DFT results

FeCa3N3 (space group P63/m)
functional: r2SCAN
mean atomic volume: 15.8 Å^3/atom

MnAsO4 (space group P21/c)
functional: r2SCAN+U
mean atomic volume: 12.0 Å^3/atom
expt.: volume = 11.89 Å³/atom (293 K, diffraction)

Tl2Se3 (space group C2/c)
functional: r2SCAN+rVV10
mean atomic volume: 27.6 Å^3/atom

GaInCuAgTe4 (space group I-4)
functional: r2SCAN+rVV10
mean atomic volume: 30.0 Å^3/atom